Simulation summary

Formula & Symmetry & Case & observed & Theory & Remark & Result \\
\hline
Cd2ZnTe3 (cadmium zinc telluride) & P3m1, #156 & (11-20) surface plane, 4.5 Å film & - & PW91 & - & ionization potential 5.3 eV \\
cristobalite-type GeO2(001) slab & P41212, #92 & 10.8 Å film & bulk GeO2 (rutile, P42/mnm): band gap 4.68 eV (10 K, optical absorption) & SCAN & - & calculated smallest direct gap 2.707 eV \\
ordered Mg0.6Zn0.4O & R-3m, #166 & neutral missing magnesium atom (VMg) (site 1 of 2), 40-atom cell & - & PBE0 & doubtful & calculated widest gap near the Fermi level 3.508 eV; net spin moment of the cell 2 μB \\
Nb6AsP5 & C2, #5 & - & - & GGA-PBE & - & lattice constant a 4.765 Å; lattice constant b 11.48 Å; lattice constant c 7.520 Å \\
delta-WN & P-6m2 & (11-20) surface, 10.0 Å film & - & GGA-PBEsol & - & density of states within about 0.2 eV of the Fermi level 0.495 states/eV per atom \\
Pt2SSe2Te & Pm & Bi substituting for Se (site 1 of 2), 25% Bi & - & PBE+D3(BJ) & - & lattice constant a 4.902 Å; lattice constant b 3.846 Å; lattice constant c 6.624 Å; mean distance from the doped site to its 3 nearest neighbours 2.745 Å; change in volume per atom 3.299 % \\
ordered Mg0.5Zn0.5O(010) slab & Cm, #8 & 8.1 Å film & - & GGA-PBE & - & ionization potential 5.7 eV \\
ordered Sc0.6Al0.4N & C2/m, #12 & carbon incorporated on the nitrogen sublattice (CN) (next to 4 Al and 2 Sc), 1 in 15 & - & GGA-PBEsol & - & lattice constant a 10.18 Å; lattice constant b 3.072 Å; lattice constant c 7.481 Å; mean distance from the doped site to its 6 nearest neighbours 2.165 Å; change in volume per atom 0.744 % \\
SiO2 & Pna21 & - & SiO2 (P3221): volume 12.58 Å³/atom (298 K, diffraction) & MACE-MPA-0 (machine-learned potential) & - & volume 16 Å³ per atom \\
Li2SrHfGe2 (lithium strontium hafnium germanide) & P-62m, #189 & neutral missing strontium atom (VSr), 36-atom cell, from the pure elements & - & SevenNet-0 (machine-learned potential) & - & formation energy 1.6 eV \\
Na2Be2O3 (sodium beryllium oxide) & P21/c, #14 & (001) surface plane, 4.9 Å film & - & HSE06@PBE & - & ionization potential 6.0 eV \\
ordered AlP0.5Sb0.5(11-20) slab & P3m1, #156 & 10.2 Å film & - & HSE06@PBE & - & calculated smallest direct gap 1.853 eV \\
Fe-Co-Pt-Ni compound Fe5Co2PtNi2 & P4mm, #99 & gold incorporated on the iron sublattice (AuFe) (next to 4 Co, 4 Fe and 4 Ni), 10% Au & - & GGA-PBEsol & - & density of states within about 0.4 eV of the Fermi level 0.930 states/eV per atom; spin polarisation near the Fermi level -50.48 %; net spin moment of the cell 33.83 μB; largest spin moment on one atom 2.851 μB \\
Cu2InGaO4 & P-3m1 & neutral In interstitial, 32-atom cell, from the pure elements & - & DFT-LDA & doubtful: it includes the strain energy of another functional's geometry & formation energy 2.5 eV \\
Co2NiSi6 & I4/mmm & (100) surface, 7.5 Å film & - & DFT-LDA & - & density of states within about 0.2 eV of the Fermi level 0.567 states/eV per atom \\
orthorhombic Sb2Se3 & Pnma & sheet, 1 layer & Sb2Se3 (Pnma): electron affinity 4.15 eV & DFT-LDA & - & electron affinity 4.5 eV \\
HfTiO4 & P2/c & (001) surface, 10.1 Å film & - & GGA-PBEsol & - & electron affinity 3.9 eV \\
HInO2(100) slab & Pmn21, #31 & 9.9 Å film & - & HSE06@PBE & - & electron affinity 4.5 eV \\
c-BP(110) slab & - & 6.4 Å film & - & HSE & - & electron affinity 4.8 eV \\
NiLaBN(100) slab & P4/nmm, #129 & 7.5 Å film & - & PET-OMat-S (machine-learned potential) & - & surface energy 1.3 J/m² \\
ZrSnS2Se2 & Pm & P substituting for Se (next to 2 Sn and 1 Zr), 1 in 8 & - & PBE+D3(BJ) & - & lattice constant a 5.733 Å; lattice constant b 3.709 Å; lattice constant c 6.633 Å; mean distance from the doped site to its 3 nearest neighbours 2.637 Å; change in volume per atom -1.578 % \\
Ti3MoN2 & Imm2 & (100) surface, 8.3 Å film & - & GGA-PBEsol & doubtful: it includes the strain energy of another functional's geometry & surface energy 2.2 J/m² \\
MoReS4 (molybdenum rhenium sulfide) & Cm, #8 & freestanding sheet, 1 layer & - & PBE+D3(BJ) & - & cleavage energy 0.6 J/m² \\
YbTe & - & (001) film, about 12 Å thick, with Cd for the outermost Yb & - & HSEsol & doubtful: this k-mesh is coarse for a metal & work function 5.3 eV \\